DFT results

HfSbS4 [C2/m, No. 12]; r2SCAN+D3(BJ); volume per atom: 23 Å³/atom
(010)-oriented Sn4Au4Cu3Ag surface [C2/m, No. 12], d_slab = 13.1 Å; HSE06 (remark: doubtful: the k-mesh, or the interpolation on it, may be too coarse); work function Φ: 4.6 eV
CrLiBr4, neutral Cr-site vacancy (VCr) in a sheet, simulation box of 36 atoms; HSE06; ionization energy: 7.5 eV
1T-hafnium diselenide [P-3m1, No. 164]; PBE0@PBE; calculated direct gap E_g,dir: 3.073 eV [experiment: smallest direct gap = 2.02 eV (1T, reflectivity)]
Nb2Ti2C3 [P-1, No. 2], neutral antisite Ti on the Nb sublattice (TiNb), 28-atom supercell, elemental reference states; LDA (remark: doubtful: it includes the strain energy of another functional's geometry); E_f: -0.3 eV
NiHf2AsP [P63/mmc, No. 194]; r2SCAN+rVV10 (remark: doubtful: it includes the strain energy of another functional's geometry); heat of formation: -1.2 eV atom⁻¹
6H-silicon carbide, Cd substituting for Si (CdSi) (site 3 of 3), sublattice concentration 1/24; r2SCANh (remark: doubtful); calculated max. energy gap near E_F: 1.220 eV; total magnetic moment per cell: 0.500 Bohr magnetons; maximum site-projected spin moment: 0.091 Bohr magnetons [experiment: undoped SiC (6H, P63mc): band gap = 2.86 eV (300 K)]
HfMoN2 [P312]; HSE06; near-Fermi-level density of states (DOS, window half-width ≈ 0.4 eV): 0.244 states/eV per atom